Simulation summary

PbMg3S2Se2 in Cmmm by AM05 -> volume 22 Å³ per atom
TaNbO4 in Pmmm, +0.5% uniaxial strain along [010] by PET-OMat-S (machine-learned potential) -> volume 12 Å³ per atom
2H-gallium arsenide by PBE+D3(BJ) -> volume 23 Å³ per atom [experimental value: GaAs (F-43m): volume 22.59 Å³/atom (diffraction)]
ordered Mg0.2Hg0.8O in R3m by MACE-MPA-0 (machine-learned potential) -> volume 17 Å³ per atom
ordered In0.8Al0.2P0.6As0.4 in R3m, biaxial ε∥ = -1.6%, (0001) plane by GFN1-xTB (tight binding) -> volume 25 Å³ per atom
ordered MnSe0.5Te0.5 in C222 by PBEsol -> volume 26 Å³ per atom
WTiS3Se in P3m1 by PBE+D3(BJ) -> volume 18 Å³ per atom
zincblende Si0.5Sn0.5 by rev-vdW-DF2 -> volume 28 Å³ per atom